Simulation summary

Calculations on AuHgSCl in Pbcm with r2SCAN+D3 yield a net magnetic moment of 0.00 μB per atom.

With DFT (r2SCAN), we obtain for URh2O6 in P42/mnm a volume of 11.8 Å³ per atom.

Calculations on ZnAl2Se4 in I-4 with DD-RSH-CAM with spin-orbit coupling yield a computed band gap of 3.77 eV. When ZnAl2Se4 (I-4) is measured, the band gap is 3.5 eV (single crystal, 298 K).

Calculations on AgGdTlTe4 in P4/nmm with r2SCAN+rVV10 yield a net magnetic moment of 0.00 μB per atom.

Calculations on Fe4NaS4 in P1 with r2SCAN+rVV10 yield a density of 3.53 g/cm³, an energy above competing phases of 29 meV/atom and a cohesive energy of 4.31 eV/atom.

With DFT (r2SCAN), we obtain for Ru3Pa3Th4 in Pnma a density of 12.46 g/cm³, an energy above competing phases of 29 meV/atom, a cohesive energy of 6.55 eV/atom and a states at Fermi level of 1.16 per eV per atom.

With DFT (PBE), we obtain for Be5Ir3 in Cmmm a volume of 10.4 Å³ per atom.

Calculations on HfRhGa5 in P4/mmm with DFT (r2SCAN) yield a bulk modulus of 121 GPa.

With DFT (r2SCAN), we obtain for Al3Zr4 in P6/mmm a density of 5.36 g/cm³, an energy above competing phases of -48 meV/atom, a cohesive energy of 5.30 eV/atom and a states at Fermi level of 0.47 per eV per atom. When it is measured, the density is 5.3 g/cm³ (given as specific gravity).

Calculations on InNaK2As2 in Ibam (temperature: 300, doping: 20) with r2SCAN with spin-orbit coupling yield a conductivity mass with 10²⁰ electrons per cm³ at 300 K of 0.25 mₑ, a peak power factor with electrons at 300 K for 10 fs of 1.6 μW/(cm K²), a peak power factor with electrons at 300 K for 10 fs along the best axis of 1.7 μW/(cm K²), a conductivity mass with 10²⁰ holes per cm³ at 300 K of 1.32 mₑ, a peak power factor with holes at 300 K for 10 fs of 6.1 μW/(cm K²) and a peak power factor with holes at 300 K for 10 fs along the best axis of 11.1 μW/(cm K²).

With DFT (PBE), we obtain for In2ZnBr4 in P21 a density of 3.82 g/cm³, an energy above competing phases of -9 meV/atom and a cohesive energy of 2.40 eV/atom.

Calculations on Lu2HfO4S in Cmc21 with DFT (r2SCAN) yield a density of 9.41 g/cm³ and a cohesive energy of 7.22 eV/atom.

With DFT (r2SCAN), we obtain for Na4Mg(C2)(CN2)2 in I4mm a net magnetic moment of 0.00 μB per atom.

Calculations on Fe5NiO8 in R-3m (pH: 13) with a Pourbaix diagram (r2SCAN+U, with tabulated energies of ions and oxides) yield a driving force to decompose in water at pH 13 and 1.23 V of 0.09 eV per atom, a share of its atoms other than O and H that dissolve or leave as gas at pH 13 and 1.23 V of 0.0 % and a volume of the solids with oxygen that it turns into at pH 13 and 1.23 V, over its own of 1.0.

With DFT (r2SCAN), we obtain for CoNiS4 in P21/c a density of 4.61 g/cm³, a cohesive energy of 3.96 eV/atom and a states at Fermi level of 0.27 per eV per atom.

Calculations on MnCuLiS2 in I212121 with DFT (r2SCAN) yield a volume of 17.6 Å³ per atom.